DFT results

Within rev-vdW-DF2, N in P63/mmc (remark: doubtful: two programs disagree under rev-vdW-DF2) is found to have a V/N of 22.0 Å³ per atom. hexagonal Zr6PtAl2 in P-62m was studied in DFT (r2SCAN), where its V/N equals 21.0 Å³ per atom. KOsF6 in R-3m was studied in DFT-LDA, where its V/N equals 13.5 Å³ per atom. When KOsF6 (R-3) is measured, the volume is 15.14 Å³/atom (diffraction). rhombohedral ordered In0.2Al0.8P0.8As0.2 in R3m was studied in MS2, where its V/N equals 21.9 Å³ per atom. trigonal NiCuP2 in P-3m1 was studied in hybrid DFT (HSE06), where its V/N equals 13.3 Å³ per atom. trigonal SrMgCd2Zn2 in P-3m1 was studied in PET-OMAD-S (machine-learned potential), where its V/N equals 22.6 Å³ per atom. orthorhombic CaMgO2 in Pmmn was studied in MS-PBEl, where its V/N equals 12.0 Å³ per atom. Within DFT (PBEsol), cubic MnFe2In in Fm-3m is found to have a V/N of 12.7 Å³ per atom. orthorhombic ordered Na0.5Rb0.5O in Imm2 was studied in hybrid DFT (HSE06), where its V/N equals 19.6 Å³ per atom. Within PET-OMat-S (machine-learned potential), Lu2Si2O7 in C2/m (at 8 GPa) is found to have a V/N of 12.1 Å³ per atom. In the lab, Lu2Si2O7 (C2/m) at ambient pressure shows a volume of 12.51 Å³/atom (293 K, diffraction). HgTl2PbCl4 in C2/m (-2% biaxial strain in the (100) plane) was studied in SevenNet-l3i5 (machine-learned potential), where its V/N equals 34.0 Å³ per atom. Within HISS, monoclinic ordered Cu2CdSi0.5Ge0.5S4 in Pm is found to have a V/N of 19.6 Å³ per atom.